{"formula": "Li₅BiF₈", "sg": "C2/m", "xc": "WC", "atomic volume [A^3/atom]": 11.6}
{"formula": "2H-NbSe2", "sg": "P63/mmc", "xc": "BEEF-vdW", "atomic volume [A^3/atom]": 24.1, "expt.": "volume = 21.44 Å³/atom (diffraction)"}
{"formula": "ordered In₀.₂₅Ga₀.₅Al₀.₂₅P", "sg": "P-42m", "xc": "r²SCAN", "atomic volume [A^3/atom]": 21.6}
{"formula": "ordered ZnS₀.₇₅Te₀.₂₅", "sg": "R3m", "case": "-1.5% uniaxial strain along [0001]", "xc": "Stillinger-Weber (force field)", "atomic volume [A^3/atom]": 22.0}
{"formula": "InMg₅", "sg": "P4/mmm", "xc": "optB88-vdW", "atomic volume [A^3/atom]": 23.0}
{"formula": "SrCaAuP", "sg": "F-43m", "xc": "PBEsol", "atomic volume [A^3/atom]": 23.6}
{"formula": "CsCl-type PdCu", "xc": "SCAN+rVV10", "atomic volume [A^3/atom]": 12.9, "expt.": "volume = 13.34 Å³/atom (diffraction)"}
{"formula": "TiSiO₄", "sg": "I4₁/a", "xc": "mBEEF", "atomic volume [A^3/atom]": 8.9}
{"formula": "ScCo₂Hf", "sg": "Fm-3m", "xc": "r²SCAN", "atomic volume [A^3/atom]": 15.6}
{"formula": "B1 BaO", "case": "-0.5% biaxial strain in the (001) plane", "xc": "PBEsol", "atomic volume [A^3/atom]": 20.8}
{"formula": "HfTiSi2O8", "sg": "I-4m2", "xc": "PET-OMat-S (machine-learned potential)", "atomic volume [A^3/atom]": 10.5}
{"formula": "Mg₆Hf₂ZrIn₃", "sg": "C2/m", "case": "at 6 GPa", "xc": "r²SCAN", "atomic volume [A^3/atom]": 19.7}
{"formula": "Pd₇Cd", "sg": "Fm-3m", "xc": "HSE06", "atomic volume [A^3/atom]": 15.4}
{"formula": "K4ZnSb2", "sg": "R-3m", "xc": "HSE06", "atomic volume [A^3/atom]": 43.5}
{"formula": "TiHfTaGe6", "sg": "P2", "case": "at 1.5 GPa", "xc": "HSE06", "atomic volume [A^3/atom]": 16.2}
{"formula": "AlInSi₂O₇", "sg": "C2", "xc": "SevenNet-l3i5 (machine-learned potential)", "atomic volume [A^3/atom]": 11.0}